- Li2CaP2O7 (R32): r²SCAN enthalpy of formation -2.69 eV per atom
- Y3Fe7Cu2 (R-3m): r²SCAN enthalpy of formation 0.02 eV per atom
- Ti2At3Cl3 (P-62m): r²SCAN+rVV10 enthalpy of formation -1.31 eV per atom
- La3AuAl3Sn2 (P-62m): r²SCAN enthalpy of formation -0.70 eV per atom
- NaCa2PuF8 (I4/mmm): r²SCAN+U enthalpy of formation -4.03 eV per atom
- ThRu2 (Fd-3m): r²SCAN enthalpy of formation -0.30 eV per atom [experiment: formation enthalpy = -86.5 kJ/mol (give or take 0.017, by direct synthesis calorimetry)]
- Li2Ba2US5 (C2/m): r²SCAN enthalpy of formation -2.04 eV per atom
- InSnBi (R3m): r²SCAN+rVV10 enthalpy of formation 0.08 eV per atom
- HfTi5In2 (I4/mmm): r²SCAN enthalpy of formation -0.12 eV per atom
- SeS2 (C2): r²SCAN+rVV10 enthalpy of formation 0.05 eV per atom
- MnFe14Ga (Cmmm): r²SCAN enthalpy of formation 0.00 eV per atom
- Sc4O3N (Pm-3m): r²SCAN enthalpy of formation -2.94 eV per atom
- AgCrHfS4 (P2): r²SCAN enthalpy of formation -1.17 eV per atom
- Ta5Mn (P4/mmm): r²SCAN enthalpy of formation 0.00 eV per atom
- SrIn2Sn2 (I4/mmm): r²SCAN enthalpy of formation -0.32 eV per atom
- AgAu2Bi (P4/mmm): r²SCAN enthalpy of formation 0.08 eV per atom
- Ca3ZnPu2N6 (C2/m): r²SCAN enthalpy of formation -1.16 eV per atom
- Cs2CdGeS4 (Fddd): r²SCAN+rVV10 enthalpy of formation -1.02 eV per atom
- VCrAlC (P63mc): r²SCAN enthalpy of formation -0.35 eV per atom
- Y6Ni20P13 (P-6): r²SCAN enthalpy of formation -0.97 eV per atom
- CsTlCoI4 (P21/m): r²SCAN+U+rVV10 enthalpy of formation -0.85 eV per atom
- TlYMo2O8 (P-3m1): r²SCAN enthalpy of formation -2.42 eV per atom
- TaV6Al (Amm2): r²SCAN enthalpy of formation -0.08 eV per atom
- Mg4HfPd5 (P4/mmm): r²SCAN enthalpy of formation -0.71 eV per atom